First-principles data

Calculations on LaCrGe3 (P63/mmc, no. 194) with DFT-PBE yield a magnetic moment of 0.26 μB per atom. Experimentally, it has a saturation moment per atom of 0.24 μB (hexagonal, magnetization). Calculations on KNiH3 (Pm-3m, no. 221) with r2SCAN+rVV10 yield a magnetic moment of 0.00 μB per atom. With DFT (r2SCAN), we obtain for sodium hexafluorotitanate (P-31m, no. 162) a formation enthalpy of -3.45 eV per atom. Calculations on TaRu2 (Immm, no. 71) with DFT (r2SCAN) yield a formation enthalpy of -0.05 eV per atom. With DFT-PBE, we obtain for Lu2(CN2)3 (R32) a density of 4.56 g/cm3 and a cohesion energy of 6.51 eV per atom. Calculations on LiCu3ZrSe4 (P-43m, no. 215) with r2SCAN+rVV10 yield a density of 5.21 g/cm3, a signed distance to the hull of all other phases (positive above) of 50 meV atom⁻¹ and a cohesion energy of 4.23 eV per atom. With DFT (r2SCAN), we obtain for chromium(II) selenide (P4/nmm, no. 129) a magnetic moment of 0.00 μB per atom. Calculations on barium hexafluoroplumbate (R-3m, no. 166) with r2SCAN0 yield a magnetic moment of 0.00 μB per atom. Calculations on VSi (I41/amd, no. 141) with DFT-PBE yield a magnetic moment of 0.00 μB per atom. With DFT (r2SCAN), we obtain for Mo2P3 (P63/mmc, no. 194) an atomic volume of 15.6 Å^3/atom. With DFT (r2SCAN), we obtain for CuSi4P3 (Pc, no. 7) an atomic volume of 18.4 Å^3/atom. With hybrid DFT (HSE06), we obtain for Na4IrO4 (I4/m, no. 87) a HSE06 band gap of 2.39 eV. Calculations on VMnPd2 (I4/mmm, no. 139) with DFT (r2SCAN) yield a largest atom-resolved magnetic moment of 3.93 μ_B, a μ_0M of 0.00 T, a magnitude of the spin polarisation P at the Fermi energy of 0.0 % and a FM stabilisation energy against the most favourable competing order of -320 meV per magnetic atom. With DFT-PBE, we obtain for KVI3 (P63/mmc, no. 194) an atomic volume of 38.1 Å^3/atom. With r2SCAN+U, we obtain for CoMnFeO3F (Pnma, no. 62) a formation enthalpy of -1.83 eV per atom. Calculations on Zr3Ru4SnTe2 (P3m1, no. 156) with hybrid DFT (HSE06) yield a calculated band gap E_g of 1.23 eV.